TaCrN2 in P4/mmm; revTPSS; electronic DOS in a window of about ±0.2 eV centered on the Fermi energy 0.448 states/eV per atom; near-EF spin polarization 9.89 %; largest single-site spin moment (m_max) 2.502 Bohr magnetons
body-centered tetragonal indium, under biaxial strain of +3.6% in the (001) plane, other dimensions fixed; PW91; electronic DOS in a window of about ±0.2 eV centered on the Fermi energy 0.505 states/eV per atom; ⟨vF⟩ 13.12 10⁵ m/s
fluorite-type cobalt disilicide; PBE+SOC; electronic DOS in a window of about ±0.2 eV centered on the Fermi energy 0.341 states/eV per atom; ⟨vF⟩ 7.471 10⁵ m/s
HfSe2 (hafnium diselenide), two-dimensional (2D) nanosheet, same cell size and shape as NbSe2; DFT (PBE); electronic DOS in a window of about ±0.2 eV centered on the Fermi energy 0.255 states/eV per atom
Ba2CuSe3 in P-6; DFT (r2SCAN); electronic DOS in a window of about ±0.2 eV centered on the Fermi energy 0.997 states/eV per atom
cubic perovskite KBiO3 in Pm-3m; DFT (PBEsol); electronic DOS in a window of about ±0.2 eV centered on the Fermi energy 0.387 states/eV per atom
Hg2SeTe in R-3m; DFT (r2SCAN); electronic DOS in a window of about ±0.2 eV centered on the Fermi energy 0.540 states/eV per atom; ⟨vF⟩ 6.367 10⁵ m/s
LiSnTeSe in R3m, same cell size and shape as AgSnTeSe; DFT (PBE); electronic DOS in a window of about ±0.2 eV centered on the Fermi energy 0.347 states/eV per atom; ⟨vF⟩ 5.906 10⁵ m/s
InAlO2 in R-3m; DFT (PBE); electronic DOS in a window of about ±0.2 eV centered on the Fermi energy 0.116 states/eV per atom
ScBN2 in Pmma, same cell size and shape as AlBN2; rVV10; electronic DOS in a window of about ±0.2 eV centered on the Fermi energy 0.182 states/eV per atom
NbMo in Cmmm; DFT (r2SCAN); electronic DOS in a window of about ±0.2 eV centered on the Fermi energy 0.620 states/eV per atom; ⟨vF⟩ 7.612 10⁵ m/s
AuIn2 in Fm-3m; DFT (PBEsol); electronic DOS in a window of about ±0.2 eV centered on the Fermi energy 0.349 states/eV per atom; ⟨vF⟩ 11.67 10⁵ m/s
CaHgF3 in R3c; DFT (PBE); electronic DOS in a window of about ±0.2 eV centered on the Fermi energy 0.496 states/eV per atom
CrSnS4 in Cmmm; DFT (PBE); electronic DOS in a window of about ±0.2 eV centered on the Fermi energy 0.497 states/eV per atom; near-EF spin polarization 69.66 %; largest single-site spin moment (m_max) 2.383 Bohr magnetons
Au3Sb in Pmm2; DFT (r2SCAN) (remark: doubtful: it relaxed to a cell whose proportions differ from the given one's by over 8%); electronic DOS in a window of about ±0.2 eV centered on the Fermi energy 0.326 states/eV per atom; ⟨vF⟩ 8.331 10⁵ m/s
BaYMn2O5 in P4/mmm, uniaxial ε_[001] = +2.4%, ε⊥ = 0; BLYP (remark: not the ground state); electronic DOS in a window of about ±0.2 eV centered on the Fermi energy 0.258 states/eV per atom; near-EF spin polarization 23.99 %; largest single-site spin moment (m_max) 3.671 Bohr magnetons [experimental value: unstrained BaYMn2O5 (P4/nmm): ordered moment 3.91 μB (for Mn, powder neutron diffraction)]
ZnAl2PbO6 in P-6m2, same cell size and shape as ZnSc2PbO6; DFT (PBE); electronic DOS in a window of about ±0.2 eV centered on the Fermi energy 0.223 states/eV per atom
WVC2 in Pmm2, under biaxial strain of +3% in the (001) plane, other dimensions fixed; revTPSS; electronic DOS in a window of about ±0.2 eV centered on the Fermi energy 0.765 states/eV per atom; ⟨vF⟩ 2.944 10⁵ m/s
HfTaSi in Amm2; DFT (r2SCAN); electronic DOS in a window of about ±0.2 eV centered on the Fermi energy 0.655 states/eV per atom
Ni6SiS2 in I4mm; DFT (PBE); electronic DOS in a window of about ±0.2 eV centered on the Fermi energy 0.566 states/eV per atom
TiTaSiGe in Pmmm, (001) in-plane biaxial strain of +1.5%; DFT (PBEsol); electronic DOS in a window of about ±0.2 eV centered on the Fermi energy 0.487 states/eV per atom; E_strained − E_unstrained 4.229 meV per atom; average in-plane stress (tensile positive) 2.863 GPa
CoCuInSb in Pmn21, under biaxial strain of +2.4% in the (001) plane, other dimensions fixed; DFT (PBE); electronic DOS in a window of about ±0.2 eV centered on the Fermi energy 0.678 states/eV per atom; E_strained − E_unstrained 13.56 meV per atom; average in-plane stress (tensile positive) 4.668 GPa
PtCuSn2 in P-3m1; DFT (r2SCAN); electronic DOS in a window of about ±0.2 eV centered on the Fermi energy 0.336 states/eV per atom; ⟨vF⟩ 9.807 10⁵ m/s
CoV2RuO6 in R3; DFT-LDA; electronic DOS in a window of about ±0.2 eV centered on the Fermi energy 0.608 states/eV per atom; near-EF spin polarization 82.16 %; largest single-site spin moment (m_max) 1.235 Bohr magnetons